Simulation summary

CdSb2 (space group I4_122), (110) biaxial strain, ε = +1.5% by MACE-MPA-0 (machine-learned potential) → E_strain 2.702 meV per atom, half-trace of the in-plane stress tensor (compression negative) 0.828 GPa
KScSeTe (space group R3m) by PBEsol → Debye temperature (elastic) 253.9 K
MgHg3SeTe3 (space group R3m) by PET-MAD-S 1.6 (machine-learned potential) → ΔE_f -0.45 eV atom⁻¹
RhCu2Al (space group F-43m) by MACE-MPA-0 (machine-learned potential) → lowest zone-center optical phonon frequency (negative if imaginary) 146.0 1/cm
ScAsSe3 (space group P2_1/m) by LDA → ΔE_f -0.92 eV atom⁻¹
TiPtAg (space group P4/nmm) by r2SCAN → calculated energy gap 0.00 eV
Al4B2As3Sb3 (space group P3m1) by PET-OMat-S (machine-learned potential) → Voigt–Reuss–Hill shear modulus 27.18 GPa, VRH Young's modulus 71.01 GPa, c11 85.69 GPa, c12 40.90 GPa, c13 41.90 GPa, c33 142.5 GPa
ordered Mg0.5Zn0.5O (space group P-4m2), (001) biaxial strain, ε = -4.5% by LDA → calculated smallest direct gap 1.826 eV; vs experiment: Mg0.5Zn0.5O (alloy, P63mc): band gap = 4.5 eV (film)
ScCdAlO4 (space group R3m) by PBEsol → c33 300.2 GPa, c44 16.06 GPa, ν_VRH 0.401, v_L (polycrystal) 6.549 km/s, transverse sound velocity v_t of the polycrystalline aggregate 2.667 km/s, Debye temperature (elastic) 395.8 K
ScCo2Sn (space group Fm-3m), under 10 GPa pressure by LDA → density of electronic states g(E) within roughly 0.2 eV on either side of the Fermi level 0.534 states/eV per atom, average v_F 3.242 10⁵ m/s, spin polarization P close to the Fermi level 35.41 %, highest spin magnetic moment among all atomic sites 0.547 Bohr magnetons; vs experiment: ScCo2Sn (Fm-3m) at ambient pressure: ordered moment = 0.55 μB (for Co, magnetization at 5 K)
Na3Ca3AsSb2 (space group P-62m) by HSE06 → density 3.405 g/cm³, mean nearest-neighbour distance 3.052 Å, cell parameter a 7.886 Å, cell length c 4.597 Å, average nearest-neighbor distance around Ca (CN = 11) 3.471 Å
LiPbBi (space group P4/nmm) by PET-OMAD-S+D3(BJ) (machine-learned potential) → Voigt–Reuss–Hill shear modulus 14.06 GPa, VRH Young's modulus 38.04 GPa, c11 66.06 GPa, c12 38.43 GPa, c13 27.00 GPa, c33 70.24 GPa
RbCrS2 (space group R3m), (10-10) biaxial strain, ε = -1% by SevenNet-l3i5 (machine-learned potential) (remark: without LO-TO splitting) → maximum zone-center phonon frequency (no LO-TO splitting) 296 1/cm
MgMoN2 (space group P63/mmc), -1.5% biaxial strain in the (10-10) plane by optB88-vdW → E_strain 8.382 meV per atom, half-trace of the in-plane stress tensor (compression negative) -9.021 GPa
Mg2SiGeAs4 (space group I-4) by PBEsol (remark: doubtful) → m_e* 0.11 mₑ
TiNbVW (space group F-43m), (001) biaxial strain, ε = -0.75% by vdW-DF3-opt2 → density of electronic states g(E) within roughly 0.2 eV on either side of the Fermi level 1.640 states/eV per atom, average v_F 3.887 10⁵ m/s, E_strain 1.396 meV per atom, half-trace of the in-plane stress tensor (compression negative) -1.934 GPa
zinc-blende magnesium telluride, shear strain of +4.5% between the [001] and [110] directions by PBEsol → ε_∞ (isotropic average) 5.666, directionally averaged long-wavelength refractive index 2.380
Ba2Cd2Au4ZnCu (space group C222) by r2SCAN → lowest zone-center optical phonon frequency (negative if imaginary) 14.58 1/cm
GaAlS3 (space group R32) by PET-OMAD-S (machine-learned potential) → Voigt–Reuss–Hill shear modulus 41.37 GPa, VRH Young's modulus 108.4 GPa, c11 162.2 GPa, c12 73.04 GPa, c13 56.71 GPa, c33 161.4 GPa
ZrVGe (space group P4/nmm) by r2SCAN → density of electronic states g(E) within roughly 0.4 eV on either side of the Fermi level 0.466 states/eV per atom, highest phonon frequency at q = 0 for the cell used in the calculation 317.5 1/cm
Pd2AuZn3 (space group P4/mmm), under 2.5 GPa pressure by r2SCAN (remark: without LO-TO splitting) → maximum zone-center phonon frequency (no LO-TO splitting) 205 1/cm
Rh7Al (space group Fm-3m) by PBEsol → ν_VRH 0.265, v_L (polycrystal) 6.436 km/s, transverse sound velocity v_t of the polycrystalline aggregate 3.640 km/s, Debye temperature (elastic) 506.6 K
GaAlSb2 (space group Pmm2) by LDA (remark: without LO-TO splitting) → maximum zone-center phonon frequency (no LO-TO splitting) 330 1/cm
Mg2LaNbO6 (space group I4/m) by WC → m_e* 0.33 mₑ
TaPd2Ni (space group P4/mmm), (001) biaxial strain, ε = -3.6% by vdW-DF2 (remark: without LO-TO splitting) → maximum zone-center phonon frequency (no LO-TO splitting) 226 1/cm
MgGe2O5 (space group Cmcm) by PBEsol → Voigt–Reuss–Hill shear modulus 77.55 GPa, VRH Young's modulus 202.3 GPa, ν_VRH 0.304, v_L (polycrystal) 7.552 km/s, transverse sound velocity v_t of the polycrystalline aggregate 4.004 km/s
D019 WCo3 (space group P63/mmc), +3% biaxial strain in the (10-10) plane by CHGNet 0.3.0 (machine-learned potential) → atomic volume 11.9 A^3/atom; vs experiment: unstrained WCo3 (P63/mmc): volume = 11.69 Å³/atom (diffraction)
Nb4TaMo3 (space group P4/mmm) by PET-MAD-S 1.6 (machine-learned potential) → Voigt–Reuss–Hill shear modulus 60.15 GPa, VRH Young's modulus 158.3 GPa, c11 252.9 GPa, c12 90.51 GPa, c13 90.57 GPa, c33 241.9 GPa
ordered Al0.75Ga0.25N (space group Cm) by PBEsol → bulk modulus K 199 GPa
MgCdZn2Te3Se (space group Cm) by r2SCAN → ε_s 9.7
Al4N3P (space group Cm) by MS2 (remark: doubtful: it includes the strain energy of another functional's geometry) → ΔE_f -1.05 eV atom⁻¹
SnGeSi (space group P3m1), (0001) biaxial strain, ε = +2% by GFN1-xTB (tight binding) (remark: without LO-TO splitting) → maximum zone-center phonon frequency (no LO-TO splitting) 435 1/cm